First-principles data

TiO2:Al (rutile, 2 Al_Ti + 1 V_O in 16 f.u.), (110) film with in-plane lattice fixed to IrO2, most favorable arrangement found, space group Cm, No. 8, a ≤ b in the ideal rutile frame / r²SCAN+rVV10 (remark: not checked against measurements; the rutile cell can't hold a distortion that may lower it; for one orientation of the dopants) / unit-cell edge length a 4.466 Å / cell parameter along the b axis 4.466 Å / lattice constant c 3.161 Å / volume per formula unit 31.52 Å^3 / largest absolute difference between a cell angle and 90° 0.9 degrees
180° ferroelectric domain wall parallel to (010) in the polar orthorhombic (Pca2_1) phase of Hf0.750Zr0.250O2, wall type with switched tetragonal distortion and zero relative shift of the polar layers, equivalent locally to Pbca, one random distribution of the cations, 168 sites in the model / r²SCAN+rVV10 / single-domain lattice parameter a 5.241 Å / lattice constant b (of a single domain) 5.028 Å / c (single domain) 5.053 Å
GaN in the flat-layer P6_3/mmc-type hexagonal structure (planarity imposed), 16.7% of cation sites occupied by B, in-plane lattice fixed to that of wurtzite (0001) at -3% biaxial strain, one Ga40B8N48 special quasirandom structure / GGA-PBEsol (remark: not checked against measurements) / unit-cell edge length a 2.982 Å / c 6.038 Å
perovskite SrTiO3 with 1 Zn for Ti and 2 Ta for Ti in 8 formula units, lowest arrangement found, stress-free, space group P1, pseudocubic axes a ≤ b ≤ c / DFT-LDA (remark: not checked against measurements; its symmetry isn't settled) / unit-cell edge length a 3.868 Å / cell parameter along the b axis 3.870 Å / lattice constant c 3.934 Å / volume per formula unit 58.89 Å^3 / average inter-octahedral bond angle at the shared anions 168.8 degrees / largest absolute difference between a cell angle and 90° 0.1 degrees
rutile (100) TiO2/HfO2 SL, cation planes per layer: 3/3, stress: 0, space group: P2, axes: ideal rutile / DFT-LDA (remark: not checked against measurements) / unit-cell edge length a 4.673 Å / cell parameter along the b axis 4.656 Å / lattice constant c 3.094 Å / volume per formula unit 33.67 Å^3 / largest absolute difference between a cell angle and 90° 0.3 degrees
GaN (wurtzite), Sc content 50% of all cation sites, Sc in alternate (0001) layers only, no external stress, supercell composition Ga24Sc24N48 / DFT-LDA / unit-cell edge length a 3.329 Å / c 5.172 Å
polar orthorhombic Hf0.5Zr0.5O2 (space group Pca2₁), (111)-oriented film at -2% biaxial strain, single Hf16Zr16O64 special quasirandom structure / DFT-LDA (remark: not checked against measurements) / unit-cell edge length a 5.150 Å / unit-cell edge b 4.963 Å / c 4.982 Å
Al0.67Sc0.33N in the flat-layer P6_3/mmc-type hexagonal structure (planarity imposed), 16.7% of cation sites occupied by Ga, cell and ions relaxed to zero stress, single Al24Sc16Ga8N48 SQS cell / r²SCAN / unit-cell edge length a 3.439 Å / c 4.354 Å
L10 PtZn / GGA-PBEsol / lattice parameter along the a axis 2.8349 Å / lattice constant c 3.4734 Å [measured: a = 2.864, c = 3.51 Å (diffraction)]
wz-AlN:Ca,Si with 8.33% Ca and 8.33% Si as percentages of all cation sites, (0001)-oriented film at -3% biaxial strain, single Al40Ca4Si4N48 special quasirandom structure / DFT-LDA (remark: not checked against measurements) / unit-cell edge length a 3.030 Å / c 5.101 Å
wz-GaN:Mg,Hf with 4.17% Mg and 4.17% Hf as percentages of all cation sites, cell and ions relaxed to zero stress, single Ga44Mg2Hf2N48 SQS cell / HSE (remark: not checked against measurements) / unit-cell edge length a 3.209 Å / c 5.192 Å
a random wurtzite Zn0.917Mg0.083O alloy / r²SCAN / unit-cell edge length a 3.237 Å / lattice constant c 5.206 Å / ⟨r_Mg-O⟩, mean bond length 1.964 Å / ⟨r_O-Zn⟩, mean bond length 1.973 Å
rock salt AlN with Cr on 50% of the cation sites, stress-free, one quasi-random Al24Cr24N48 cell / r²SCAN (remark: not checked against measurements; an electronic state is unsure) / unit-cell edge length a 4.117 Å
rutile-structured TiO2, epitaxial (111) film, +0.5% misfit strain, C2/m phase, ideal rutile frame with a ≤ b / DFT-LDA (remark: not checked against measurements) / unit-cell edge length a 4.568 Å / cell parameter along the b axis 4.568 Å / lattice constant c 2.917 Å / volume per formula unit 30.44 Å^3 / largest absolute difference between a cell angle and 90° 0.3 degrees
layered hexagonal (held flat) Al0.67Sc0.33N with B on 16.7% of the cation sites, clamped to the wurtzite phase's (0001) plane at +1% biaxial strain, one quasi-random Al24Sc16B8N48 cell / r²SCAN+rVV10 (remark: not checked against measurements) / unit-cell edge length a 3.250 Å / c 4.690 Å
polar o-ZrO2 with 6.25% of the cations replaced by In and 1.56% of the O sites left vacant as compensation, (111)-oriented film at -2% biaxial strain, single Zr30In2O63 special quasirandom structure / GGA-PBEsol (remark: not checked against measurements) / unit-cell edge length a 5.219 Å / unit-cell edge b 5.026 Å / c 5.060 Å
w-GaN:Sc with Sc at 25% of cation sites, (0001)-oriented film at +3% biaxial strain, single Ga36Sc12N48 special quasirandom structure / r²SCAN (remark: not checked against measurements) / unit-cell edge length a 3.371 Å / c 5.066 Å
polar orthorhombic (Pca21) HfO2 with Sr on 3.12% of the cation sites and compensating vacancies on 1.56% of the O sites, (111) film at -2% biaxial strain, one quasi-random Hf31SrO63 cell / DFT-LDA (remark: not checked against measurements) / unit-cell edge length a 5.150 Å / unit-cell edge b 4.947 Å / c 4.986 Å
layered hexagonal (held flat) Al0.75Sc0.25N with Ga on 16.7% of the cation sites, clamped to the wurtzite phase's (0001) plane at +3% biaxial strain, one quasi-random Al28Sc12Ga8N48 cell / DFT-LDA (remark: not checked against measurements) / unit-cell edge length a 3.303 Å / c 4.359 Å
Cu2SnTe3 [Imm2, no. 44], a < c < b / r²SCAN (remark: without dispersion, so weakly bound layers or chains may lie too far apart) / lattice parameter along the a axis 4.362 Å / unit-cell edge length b 12.983 Å / lattice constant c 6.080 Å [measured: a = 4.274, b = 12.833 Å (powder XRD, on the paper's own axes)]
wurtzite BeO with Mg on 41.7% of the cation sites, stress-free, one quasi-random Be28Mg20O48 cell / GGA-PBEsol (remark: not checked against measurements) / unit-cell edge length a 2.975 Å / c 4.595 Å
w-Ga0.75Sc0.25N:Y with Y at 2.08% of cation sites, cell and ions relaxed to zero stress, single Ga35Sc12YN48 SQS cell / GGA-PBEsol (remark: not checked against measurements) / unit-cell edge length a 3.281 Å / c 5.205 Å
w-GaN:Sc with Sc at 16.7% of cation sites, (0001)-oriented film at -2% biaxial strain, single Ga40Sc8N48 special quasirandom structure / r²SCAN+rVV10 (remark: not checked against measurements) / unit-cell edge length a 3.170 Å / c 5.272 Å
polar o-Hf0.5Zr0.5O2 with 18.8% of the cations replaced by Ga and 4.69% of the O sites left vacant as compensation, cell and ions relaxed to zero stress, single Hf13Zr13Ga6O61 SQS cell / r²SCAN+rVV10 (remark: not checked against measurements) / unit-cell edge length a 5.215 Å / unit-cell edge b 5.009 Å / c 5.057 Å
polar orthorhombic (Pca21) ZrO2 with La on 6.25% of the cation sites and compensating vacancies on 1.56% of the O sites, (111) film at +1% biaxial strain, one quasi-random Zr30La2O63 cell / r²SCAN (remark: not checked against measurements) / unit-cell edge length a 5.337 Å / unit-cell edge b 5.120 Å / c 5.161 Å
anatase-phase TiO2 in which tellurium replaces 1 of the titanium atoms in 8 formula units, stress-free, space group Cm, the ideal anatase cell's axes a ≤ b / GGA-PBEsol (remark: not checked against measurements) / unit-cell edge length a 3.815 Å / cell parameter along the b axis 3.825 Å / lattice constant c 9.753 Å / volume per formula unit 35.56 Å^3 / largest absolute difference between a cell angle and 90° 1.5 degrees
layered hexagonal (held flat) AlN with Zn on 16.7% of the cation sites and Zr on 16.7% of the cation sites, stress-free, one quasi-random Al32Zn8Zr8N48 cell / r²SCAN (remark: not checked against measurements) / unit-cell edge length a 3.392 Å / c 4.374 Å
NaCl-type Al0.67Sc0.33N with Y substituting 8.33% of the cations, cell and ions relaxed to zero stress, single Al28Sc16Y4N48 SQS cell / r²SCAN+rVV10 (remark: not checked against measurements) / unit-cell edge length a 4.301 Å
wz-GaN:Mg,Ta with 8.33% Mg and 4.17% Ta as percentages of all cation sites, cell and ions relaxed to zero stress, single Ga42Mg4Ta2N48 SQS cell / HSE (remark: not checked against measurements) / unit-cell edge length a 3.211 Å / c 5.195 Å
In-doped zinc-blende GaN (4.17% of cations replaced), cell and ions relaxed to zero stress, single Ga46In2N48 SQS cell / r²SCAN+rVV10 (remark: not checked against measurements) / unit-cell edge length a 4.509 Å
AgInSe2 [R-3m, no. 166] / r²SCAN (remark: the lattice has imaginary phonons at 295 K in one or more functionals) / unit-cell parameter a referred to hexagonal axes 3.964 Å / c (hexagonal axes) 19.894 Å
W2CoB2 [Immm], axes a < b < c / r²SCAN / lattice parameter along the a axis 3.167 Å / unit-cell edge length b 4.540 Å / lattice constant c 7.066 Å [measured: a = 3.177 Å (quoted experimental cell, on the paper's own axes)]